Simulation summary

Formula  Space group  Functional  Remark  Result  measured
double perovskite TaTbBa2O6  I4/m  r2SCAN  4f moments left out  net magnetization 0.00 μ_B/atom  -
Cs2AgBiCl6 double perovskite  Fm-3m  an optimally tuned hybrid with spin-orbit coupling  -  calculated bandgap 3.48 eV  band gap = 2.77 eV (cubic double perovskite, powder, optical absorption)